First-principles data

According to PBE0, AlBNP (space group Pmc2₁, no. 26) (+3% biaxial strain parallel to (100), zero out-of-plane strain) has a calculated VBM–CBM gap of 2.34 eV.

At the PBEsol level, RuRhAl (space group Cmcm, no. 63) shows a calculated VBM–CBM gap of 0.00 eV.

According to PBEsol+D4, B2NP (space group P-4m2) has a calculated VBM–CBM gap of 0.99 eV.

According to MS2, KN3 (space group R-3m) has a calculated VBM–CBM gap of 4.42 eV.

According to HSE06, V₆PtSi (space group Pm3̄, no. 200) has a calculated VBM–CBM gap of 0.00 eV.

According to HSE06, Hg₂Zn₂STe₃ (space group Pm, no. 6) has a calculated VBM–CBM gap of 0.36 eV.

At the DD-PBE0 level, KTlS₅ (space group Cm, no. 8) (lattice fixed to that of RbTlS₅) shows a calculated VBM–CBM gap of 2.87 eV.

At the r2SCAN level, LaHg₃Si (space group Fmm2, no. 42) shows a calculated VBM–CBM gap of 0.00 eV.

At the BLYP level, Rb₂TeBr₃Cl₃ (space group Cm, no. 8) shows a calculated VBM–CBM gap of 2.44 eV.

At the HSE06 level, CaAuLi (space group Imm2, no. 44) (6 GPa) shows a calculated VBM–CBM gap of 0.00 eV. Measurements on CaAuLi (Pnma) at ambient pressure find a band gap of 0 eV (metallic, no gap).

At the HSEsol+SOC level, AgLaPt (space group P4/nmm, no. 129) (lattice fixed to that of MgLaPt) shows a calculated VBM–CBM gap of 0.00 eV.

According to HSE06, SrMoF₆ (space group I4/m, no. 87) (uniaxially strained by -2% along [110]) has a calculated VBM–CBM gap of 2.25 eV.

According to vdW-DF, MgHf₃N (space group Pm3̄m, no. 221) has a calculated VBM–CBM gap of 0.00 eV.

According to HISS, FePt₂Cu (space group P4/mmm, no. 123) has a calculated VBM–CBM gap of 0.00 eV.

According to HSE06+D3(BJ), Se₂S (space group C2, no. 5) has a calculated VBM–CBM gap of 2.11 eV.

According to mBEEF, Ta4ZrNbW2Co4 (space group Amm2) (+1.5% biaxial strain in the (001) plane) has a calculated VBM–CBM gap of 0.00 eV.

According to r2SCAN, Pb3S2Se (space group I4/mmm) (at 1 GPa) has a calculated VBM–CBM gap of 0.59 eV.

According to MS-B86bl, ScInN₂ (space group P3m1, no. 156) has a calculated VBM–CBM gap of 1.40 eV.

According to r2SCAN, Y₂Hf₂O₇ (space group C2/m, no. 12) has a calculated VBM–CBM gap of 4.90 eV.

At the HSE06 level, Zr₂PtPdGa₂ (space group P6̄m2, no. 187) shows a calculated VBM–CBM gap of 0.00 eV.

According to HSE06, pyrochlore Lu2V2O7 (space group Fd-3m) (-2.4% uniaxial strain along [110]) (remark: doubtful) has a calculated VBM–CBM gap of 2.01 eV.

According to HISS+SOC, Ge₈SSe₆Te (space group Cmmm, no. 65) has a calculated VBM–CBM gap of 0.28 eV.

According to evGW0@r2SCAN, Ba₂Ca₂SiGeSe₈ (space group Pm, no. 6) has a calculated VBM–CBM gap of 3.36 eV.

According to HSE06, Sc₂Mn₂CoNi₃ (space group Fmmm, no. 69) has a calculated VBM–CBM gap of 0.00 eV.

At the HSE06 level, Bi₂SO₆ (space group Ccce, no. 68) shows a calculated VBM–CBM gap of 3.70 eV.

At the SCAN+rVV10 level, Sc₃Hf₂ZrNi₆ (space group C2/m, no. 12) shows a calculated VBM–CBM gap of 0.00 eV.

At the PBEsol level, Hf₂ZrVN₄ (space group Pmm2, no. 25) (lattice fixed to that of Hf₂ZrTaN₄) shows a calculated VBM–CBM gap of 0.00 eV.

According to HSE06, Ge₂TeSe₄S₂ (space group C2, no. 5) (remark: doubtful) has a calculated VBM–CBM gap of 0.58 eV.

According to MN12-L, half-Heusler LiZnAs (space group F-43m) has a calculated VBM–CBM gap of 1.10 eV. Measurements on it find a band gap of 1.51 eV (300 K, optical absorption edge).

At the HSE06 level, Sr₂CdAsSb (space group Cmc2₁, no. 36) (+0.5% equibiaxial strain in (010)) shows a calculated VBM–CBM gap of 0.96 eV.

At the r2SCAN level, Ag2SiS2Te (space group Imm2) shows a calculated VBM–CBM gap of 1.15 eV.

According to N12-SX, Sr₂TeF₂ (space group I4/mmm, no. 139) has a calculated VBM–CBM gap of 2.95 eV.